crystal; symmetry; case; method; remark; result; lab value
kalininite (Cr₂ZnS₄); -; -; BEEF-vdW; -; "elastic stiffness coefficient c33 125 GPa; elastic stiffness coefficient c44 48.8 GPa; elastic stiffness coefficient c66 48.8 GPa"; -
pyrite-type RhSe₂; Pa-3, no. 205; -; DFT-PBEsol; -; average volume per atom 18 Å^3/atom; volume 17.84 Å³/atom (diffraction)
gamma-Ge₃N₄; -; -; HSEsol; -; calculated lowest direct bandgap 3.51 eV; -
cubic RbBH₄; F-43m, no. 216; -; r²SCAN+rVV10; -; a-axis length 6.861 Å; -
Mn2ZnAs2; P-3m1; -; vdW-DF3-opt2; -; calculated bandgap 0.0 eV; -
BaFeF4; Cmc21; -; revPBE+D3; -; electronic part of the relative permittivity (ε_el) 2.71; -
Ni2HfGa; Fm-3m; -; vdW-DF-cx; -; average volume per atom 14 Å^3/atom; volume 13.81 Å³/atom (diffraction)
Ba3Ta2Se9; P21/c; -; revTPSS; -; ΔE_f -1.4 eV atom⁻¹; -
Sn₂P₂Se₆; P2₁/c, no. 14; based on the r²SCAN-rVV10 crystal structure; DD-r²SCANH with spin-orbit coupling; -; calculated lowest direct bandgap 1.95 eV; band gap 1.73 eV (single crystal)
alpha-PdTi; -; -; optB88-vdW; -; average volume per atom 16 Å^3/atom; PdTi (Pm-3m): volume 16.08 Å³/atom (diffraction)
Rb2TeI6; Fm-3m; -; RPBE; -; average volume per atom 54 Å^3/atom; -
orthorhombic NaBF₄; -; -; r²SCANh; -; calculated bandgap 10.2 eV; -
SnMnPd₂; Fm-3m, no. 225; -; vdW-DF3-opt2; -; ΔE_f -0.4 eV atom⁻¹; -
cubic EuF₂; -; -; DFT-PBE; -; average volume per atom 17 Å^3/atom; volume 16.23 Å³/atom (diffraction)
SrFe2As2; I4/mmm; -; DFT-HSE06; in its own antiferromagnetic order; net magnetization 0.0 μB per atom; -
tetragonal CuKF₃; I4/mcm, no. 140; -; r²SCAN+D4; -; average volume per atom 13 Å^3/atom; volume 13.49 Å³/atom (diffraction)
T′-Nd2CuO4; I4/mmm; -; BEEF-vdW; 4f levels left out; calculated bandgap 0.0 eV; -
antifluorite K₂Se; -; -; DFT-PBEsol; -; a-axis length 7.611 Å; a = 7.676 Å (diffraction)
Ca2MgSi2O7; P-421m; -; revTPSS; -; "a-axis length 7.855 Å; lattice constant c 5.004 Å"; a = 7.84, c = 5.01 Å (åkermanite)
NiMn; P4/mmm, no. 123; -; rVV10; -; "a-axis length 2.550 Å; lattice constant c 3.609 Å"; a = 2.61, c = 3.49 Å (diffraction)
Li2SO4·H2O; P21; -; LAK; -; ΔE_f -1.8 eV atom⁻¹; formation enthalpy -1736 kJ/mol for Li2H2SO5 (298.15 K, National Bureau of Standards evaluation of thermochemical measurements)
MnB₄; P2₁/c, no. 14; -; revPBE; -; bulk modulus K 266 GPa; bulk modulus 254 GPa (monoclinic, Peierls-distorted, synchrotron powder X-ray diffraction in diamond anvil cell)
Heusler Mn2VGa; Fm-3m; -; PET-OMATPES (a learned potential that was trained on r²SCAN), at its own relaxed structure and not DFT's; -; ΔE_f -0.4 eV atom⁻¹; -
InAs; -; -; revTPSS; -; average volume per atom 28 Å^3/atom; volume 27.79 Å³/atom (diffraction)